Computed values

Q: What does r2SCAN+SOC give for Mg2Sn4S5Se in #25?
A: The atomic volume is 23.1 Å³/atom.

Q: What does HISS+SOC give for La2NiCuGe2 in #187?
A: The average DOS within approximately ±0.2 eV of the Fermi level is 0.324 states/eV per atom.

Q: What does HSE give for Ge4S3Te in #12?
A: The calculated band gap is 0.49 eV.

Task: estimate the r²SCAN result for WAl5 in #155 (+1.2% [1-100] uniaxial strain).
Answer: calculated band gap 0.00 eV

Task: estimate the PET-OMAD-S (machine-learned potential) result for BeCu2GeSe3S in #8.
Answer: Hill-averaged shear modulus G_H 34.01 GPa, Hill-averaged Young's modulus 88.40 GPa, highest zone-center phonon frequency of the computed cell 518.1 1/cm, BeCu2GeS4–BeCu2GeSe4 mixing energy (I-42m endmembers as reference) 3.302 meV per atom, Hill-averaged Poisson ratio 0.300 and isotropic aggregate V_P 4.785 km s⁻¹

Task: estimate the r²SCAN result for FrAu2CuTe2 in #12.
Answer: mass density 7.322 g/cm³, mean nearest-neighbor separation 2.828 angstrom, a-axis lattice constant 7.378 angstrom, lattice constant b 7.655 angstrom, length of lattice vector c 8.277 angstrom and lattice angle β of the conventional cell 114.8 °

Q: What does DFT-LDA give for Pb5Se4Te in #166 (remark: doubtful)?
A: The direction-averaged hole mass m_h (harmonic mean) is 0.120 mₑ.

Measurements on unstrained BN (F-43m) find a volume of 5.91 Å³/atom (diffraction).
Q: What does PET-MAD-S 1.6 (machine-learned potential) give for w-boron nitride in #186 (+1.2% [11-20] uniaxial strain)?
A: The atomic volume is 5.9 Å³/atom.

Task: estimate the HSE result for Ag3ScIn2Se6 in C2/m.
Answer: ΔE_f -0.70 eV atom⁻¹

Task: estimate the GGA-PBEsol result for BaNiRhGe2 in #119 (remark: without LO-TO splitting).
Answer: highest-frequency Γ mode without LO–TO splitting 272 1/cm

Q: What does HSE give for AlInWO6 in #149 (biaxially strained by +1% in the (10-10) plane)?
A: The calculated direct band gap is 3.884 eV.

Task: estimate the PET-OMAD-S (machine-learned potential) result for Cd2ZnSe3 in #8.
Answer: atomic volume 26.2 Å³/atom

Q: What does PET-OMAD-S (machine-learned potential) give for Zr2Nb2Zn in #139?
A: The atomic volume is 18.6 Å³/atom.

Task: estimate the r²SCAN result for GaAlB3N5 in #160 (biaxially strained by +1.5% in the (0001) plane) (remark: without LO-TO splitting).
Answer: highest-frequency Γ mode without LO–TO splitting 1231 1/cm

Experiment gives SiO2 (P3221) a volume of 13.03 Å³/atom (diffraction).
Q: What does GGA-PBEsol give for silica in #46?
A: The atomic volume is 18.1 Å³/atom.

Q: What does r²SCAN give for Ru2Rh4In5Ga in #107?
A: The mass density is 10.91 g/cm³, the mean nearest-neighbor separation is 2.716 angstrom, the a-axis lattice constant is 4.492 angstrom, the length of lattice vector c is 18.97 angstrom, the average distance from Ga to its 8 nearest neighbors is 2.709 angstrom and the average distance from In to its 8 nearest neighbors is 2.755 angstrom.